At the LC-ωPBE level, NaRhS2 (space group P-3m1) shows a volume of 17.3 Å³/atom. At the DFT-PBEsol level, LaFe2Ga (space group P63/mmc) (FM) shows a volume of 18.4 Å³/atom. As measured, RbPaF6 (Cmme) has a volume of 17.73 Å³/atom (diffraction). At the r2SCAN+D3(BJ) level, RbPaF6 (space group Cmme) shows a volume of 19.1 Å³/atom. According to optB88-vdW, Sn3HfSSe7 (space group Cm) has a volume of 26.8 Å³/atom. In experiments on PdF2 (P42/mnm), the volume is 13.64 Å³/atom (diffraction). According to vdW-DF2, rutile-type palladium(II) fluoride (space group P42/mnm) (relaxed from the Pnnm structure) has a volume of 14.8 Å³/atom. According to WC, LiSr2RuO6 (space group I4/m) (remark: doubtful) has a volume of 11.8 Å³/atom. At the DFT-HSE06 level, PbSnBeSe3 (space group P21/m) shows a volume of 27.8 Å³/atom. According to DFT-r2SCAN, BaBi (space group P63/mmc) has a volume of 45.5 Å³/atom. At the DFT-HSE06 level, HfWTi2Si4 (space group Pmm2) (at a pressure of 6 GPa) shows a volume of 14.8 Å³/atom. In experiments on LaGe (Cmcm), the volume is 26.46 Å³/atom (diffraction). According to DFT-r2SCAN, LaGe (space group P63/mmc) (started as NiAs type) has a volume of 31.0 Å³/atom. According to PET-MAD-S 1.6 (machine-learned potential), ScInSi2O7 (space group Imma) (-3% equibiaxial strain in (001)) has a volume of 8.9 Å³/atom. In experiments on unstrained Ta2O5 (Pmmm), the volume is 12.73 Å³/atom (diffraction). At the DFT-PBEsol level, B-tantalum pentoxide (space group C2/c) (-2% equibiaxial strain in (100)) shows a volume of 11.6 Å³/atom.